First-principles data

Formula	Symmetry	System	experiment	Functional	Result
InB$_{5}$N$_{6}$	Cm	-	-	PBEsol	volume per atom 7.8 Å³/atom
Fe2Co	Cmme	(110) surface, 3.5 Å film	-	PET-OMat-S (machine-learned potential)	surface energy γ 2.53 J/m^2
Sr$_{2}$HfSnO$_{6}$(100) slab	I4/m	slab thickness = 11.5 Å	-	PBE	E$_{vac}$ − E$_{CBM}$ 3.33 eV
stishovite (SiO$_{2}$)	-	Al$_{Si}$ defect, 1/16 substitution	undoped SiO2 (P42/mnm): optical gap 8.75 eV (single crystal, 290 K, optical absorption threshold)	PBEsol+D3(BJ)	calculated width of the largest electronic gap close to E$_{F}$ 5.024 eV; calculated ε(lowest unoccupied) − ε(highest occupied) 0.000 eV
B1 PbS	-	neutral S$_{i}$ defect, supercell size: 32 atoms	-	PBE	largest host-atom relaxation distance 0.987 Å
Mo$_{3}$SnTe$_{8}$	Pm	nanosheet, thickness of 2 layers	-	PBE+D3(BJ)	cleavage energy 0.59 J/m^2
Cd$_{3}$S$_{2}$Se	P3m1	Br$_{Se}$ defect (site 1 of 2), 1/6 substitution	-	r²SCAN	a-axis length 4.238 Å; cell parameter along the c axis 20.87 Å; average bond length at the dopant site (4 nearest neighbors) 2.887 Å; change in average atomic volume 1.748 %
KSbO2	C2/c	(001) surface, 11.5 Å film	-	PBE+D3(BJ)	E$_{vac}$ − E$_{CBM}$ 2.55 eV